Crystal  Space group  Functional  Cell volume per atom [Å³ per atom]  experimental value
Sr2O(O3)  Cm  r2SCAN  15.8  Sr2O(O3) (I4/mmm): volume 13.76 Å³/atom (diffraction)